Simulation summary

At the r²SCAN+SOC level, Li3Cl2At (space group Imm2) shows a formation energy of -1.70 eV/atom. At the DFT-HSE06 level, Nb4NiRu (space group P2/m) shows a volume of 16.1 Å³/atom. At the PET-OMat-S (machine-learned potential) level, GeSn₂Te₃ (space group P3̄m1, trigonal) shows a formation energy of -0.22 eV/atom. At the rVV10 level, AlBr₂I (space group P1̄, triclinic) (6 GPa) shows a lowest optical phonon at the zone centre (negative if imaginary) of 60.20 cm⁻¹. According to DFT-HSE06, Fe₂Ni (space group Fd3̄m, cubic) (remark: doubtful) has a lowest optical phonon at the zone centre (negative if imaginary) of -217.5 cm⁻¹. According to DFT-PBEsol, Rh₃NiGa₂ (space group P3̄m1, trigonal) has a formation energy of -0.49 eV/atom. In the lab, FeGe (cubic B20, P213) shows a highest zone-centre phonon of 290 cm⁻¹ (single crystal, far-infrared reflectivity). According to MACE-MPA-0 (machine-learned potential), hexagonal iron germanide (remark: without LO-TO splitting) has a highest zone-center phonon frequency of 324 cm-1. At the MACE-MPA-0 (machine-learned potential) level, Ba2HoSbO6 (space group Fm-3m) (remark: not the ground state; without LO-TO splitting) shows a highest zone-center phonon frequency of 718 cm-1.